Calculations on SO₂ (Aea2) with r2SCAN+rVV10 yield a volume of 17.0 Å³/atom. In experiments on it, the volume is 18.45 Å³/atom (143 K, diffraction).
Calculations on Ca2FeO4 (P21/c) with r2SCAN+U yield a formation energy of -2.52 eV/atom.
Calculations on CaZrF₆ (P2₁/m) with r2SCAN+rVV10 yield an energy of hydrolysis to HF of 0.85 eV per H₂O.
With r2SCAN+U, we obtain for MnMo₂O₈ (P1̄) a volume of 11.1 Å³/atom.
Calculations on Mo₅SiB₂ (I4/mcm) with GGA-PBE yield a volume of 12.7 Å³/atom. As measured, it has a volume of 12.47 Å³/atom (diffraction).
With r²SCAN, we obtain for TaOs (P4/mmm) a volume of 16.0 Å³/atom.
With GGA-PBE, we obtain for CaZnSn (P6₃mc) a calculated band gap of 0.00 eV.
With HSE, we obtain for Pd₂Se₃S (P1̄) a calculated least direct gap of 1.35 eV.
With r2SCAN+rVV10, we obtain for Cs₂HgNiCl₆ (Fm3̄m) a lead of parallel spins over the best other order of -62 meV per magnetic atom.
With r2SCAN+D4, we obtain for Ge2As2Te5 (P-3m1) a density of 6.28 g/cm³ and an energy above competing phases of 39 meV/atom. Measurements on it find a density of 6.3 g/cm³ (trigonal, X-ray density).
Calculations on Ni₃O₄ (Fd3̄m) with GGA-PBE yield a volume of 9.7 Å³/atom.
Calculations on delafossite AgFeO2 (R-3m) with r2SCAN+U yield a lead of parallel spins with both orders on one structure of -11.5 meV per magnetic atom, a change of the lead of parallel spins for each 1% more volume of 0.13 meV per magnetic atom, a size of the moments with parallel spins over that in the opposed order of 1.01 and an excess volume of parallel spins over the opposed order of 0.03 %.